| Compound | Symmetry | Case | Theory | Result | experiment |
|---|---|---|---|---|---|
| VMo8 | I4/mmm | - | BEEF-vdW | near-Fermi-level density of states (DOS, window half-width ≈ 0.2 eV) 0.580 states/eV per atom | - |
| Nb7Ru | Im-3m | under uniaxial strain of +3% in the [001] direction | mBEEF | near-Fermi-level density of states (DOS, window half-width ≈ 0.2 eV) 1.034 states/eV per atom | - |
| Li8WSe3O16 | P2 | - | r²SCAN | ΔH_f -1.7 eV atom⁻¹ | - |
| ZrS | F-43m | - | PBEsol | mass per unit volume 4.455 g cm⁻³; mean distance to the closest neighbouring atom 2.462 angstrom; unit cell dimension a 5.686 angstrom; shortest interatomic distance involving Zr 2.462 angstrom | - |
| MnHg3Se4 | P-43m | (111) biaxial strain, ε = +1% | r²SCAN+rVV10 | mean atomic volume 28 Å^3/atom | - |
| MgRu2CoC | P4/mmm | - | HSE06 | ΔH_f 0.1 eV atom⁻¹ | - |
| C7H5As | Pc | - | PET-OMAD-S+D3(BJ) (machine-learned potential) | compression modulus 9 GPa | - |
| In4AlN5 | Cm | - | r²SCAN | calculated band-gap energy 0.5 eV | - |
| elemental chlorine (Cl) | Cmce | under uniaxial strain of +2.25% in the [100] direction | HSE06+D3 | calculated minimum vertical band gap 4.343 eV; strain energy per atom 0.164 meV per atom; uniaxial stress (tension positive) 0.135 GPa | - |
| TiAu4 | I4/m | (001) biaxial strain, ε = +1% | HSEsol | strain energy per atom 0.390 meV per atom; mean in-plane stress (negative in compression) 0.467 GPa | - |
| Ru3Ir | Immm | - | TM | near-Fermi-level density of states (DOS, window half-width ≈ 0.2 eV) 1.615 states/eV per atom; ⟨v_F⟩ 3.055 10⁵ m/s | - |
| VW2S6 | Cm | - | r²SCAN+D3(BJ) | ΔH_f -1.0 eV atom⁻¹ | - |
| MgGeP2 | I-42d | - | HSE06 | calculated minimum vertical band gap 2.128 eV | MgGeP2 (sphalerite, F-43m): band gap 2.0 eV |
| chalcopyrite AgGaS2 | I-42d | - | SCAN | mean atomic volume 22 Å^3/atom | volume 21.30 Å³/atom (diffraction) |
| PtCo2NiGe4 | Pm | - | r²SCAN+rVV10 | ΔH_f -0.3 eV atom⁻¹ | - |
| Nb8Re | I4/mmm | - | optB88-vdW | near-Fermi-level density of states (DOS, window half-width ≈ 0.2 eV) 1.133 states/eV per atom | - |
| Sc2Mn2Ga2C | C2/m | - | r²SCAN | mean atomic volume 14 Å^3/atom | - |
| RbCdCl2Br | P4/mmm | under uniaxial strain of +1% in the [001] direction | PBEsol | mean atomic volume 29 Å^3/atom | - |
| Ca2Au2GaSn3 | Cm | at 0.5 gigapascals | HSE12s | mean atomic volume 23 Å^3/atom | - |
| Fe3CoPt4Ni4 | Pmm2 | +3.6% shear, axes [001] and [100] | PBEsol | net spin moment 1.2 Bohr magnetons per atom | - |
| SnGe5Pb2 | Pmm2 | under uniaxial strain of -2.25% in the [001] direction | r²SCAN | longest Pb–neighbour distance in the first coordination sphere 2.848 angstrom; average Poisson strain 0.746 % | - |
| Nb5Ir | Cmmm | - | PBEsol | ΔH_f -0.3 eV atom⁻¹ | - |
| pyrite-type platinum dinitride | - | (001) in-plane biaxial strain of +1.6%, no out-of-plane cell relaxation | r²SCAN+D3(BJ)+SOC | strain energy per atom 12.39 meV per atom; mean in-plane stress (negative in compression) 12.79 GPa | - |
| Zn3HgSe4 | Cm | - | HSE06 | mean atomic volume 25 Å^3/atom | - |